DFT results

Q: What does r2SCAN give for VNiIrPt (space group Pmmm) (remark: doubtful; without LO-TO splitting)?
A: The highest Γ-point phonon frequency is 244 cm-1.

Q: What does r2SCAN give for InAlSe2 (space group C2/c) (remark: without LO-TO splitting)?
A: The highest Γ-point phonon frequency is 424 cm-1.

Task: estimate the HSEsol result for L12 TiAl3 (space group Pm-3m) (+1.5% shear strain between [110] and [001]) (remark: without LO-TO splitting).
Answer: highest Γ-point phonon frequency 365 cm-1

Q: What does HSE06 give for tetragonal Sn4 Sr1 Y1 (space group I-4m2) (remark: without LO-TO splitting)?
A: The highest Γ-point phonon frequency is 183 cm-1.

Task: estimate the r2SCAN result for rhombohedral Mo3 Pt2 Ta3 (space group R32) (remark: without LO-TO splitting).
Answer: highest Γ-point phonon frequency 263 cm-1

Task: estimate the GAM result for trigonal O6 Ru2 Sr1 (space group P-31m) ((10-10) in-plane biaxial strain of +0.8%) (remark: without LO-TO splitting).
Answer: highest Γ-point phonon frequency 613 cm-1
Measurements on unstrained O6 Ru2 Sr1 (layered hexagonal, Ru honeycomb, P-31m) find a highest zone-centre phonon of 632.5 cm⁻¹ (powder, 300 K, polarized Raman).

Q: What does r2SCAN give for monoclinic Cu2 S2 Si1 Te2 Zn1 (space group C2) (+1.5% biaxial strain in (001), no Poisson relaxation) (remark: without LO-TO splitting)?
A: The highest Γ-point phonon frequency is 438 cm-1.

Task: estimate the PBEsol result for Cu2Al2SeS3 (space group C2) (+1% uniaxial strain along [010]) (remark: without LO-TO splitting).
Answer: highest Γ-point phonon frequency 428 cm-1

Q: What does SevenNet-l3i5 (machine-learned potential) give for tetragonal Ir2 Ta1 Ti5 (space group P-4m2) (remark: without LO-TO splitting)?
A: The highest Γ-point phonon frequency is 326 cm-1.

Q: What does PET-OMAD-S (machine-learned potential) give for hexagonal RuB (ruthenium monoboride) (space group P-6m2) (remark: without LO-TO splitting)?
A: The highest Γ-point phonon frequency is 573 cm-1.

Q: What does EAM (force field) give for Ta4Mo3 (space group I4/mmm) (remark: without LO-TO splitting)?
A: The highest Γ-point phonon frequency is 216 cm-1.

Q: What does r2SCAN give for hexagonal Ni1 Ru5 (space group P-6m2) (20 GPa) (remark: without LO-TO splitting)?
A: The highest Γ-point phonon frequency is 310 cm-1.

Task: estimate the SevenNet-l3i5 (machine-learned potential) result for cubic Ga1 Ir2 Sc1 (space group Fm-3m) (+2% biaxial strain in (110), no Poisson relaxation) (remark: without LO-TO splitting).
Answer: highest Γ-point phonon frequency 213 cm-1

Task: estimate the PBEsol result for monoclinic Li2 O4 Rb2 Th1 (space group C2/m) ((010) in-plane biaxial strain of +2.25%) (remark: without LO-TO splitting).
Answer: highest Γ-point phonon frequency 548 cm-1

Task: estimate the HSE06 result for K2NiF4-type Ca2SiO4 (space group I4/mmm) (+2% biaxial strain in the (100) plane, other dimensions held) (remark: without LO-TO splitting).
Answer: highest Γ-point phonon frequency 729 cm-1

Q: What does PBEsol give for cubic Al4 Sc1 Ta1 (space group F-43m) (remark: without LO-TO splitting)?
A: The highest Γ-point phonon frequency is 531 cm-1.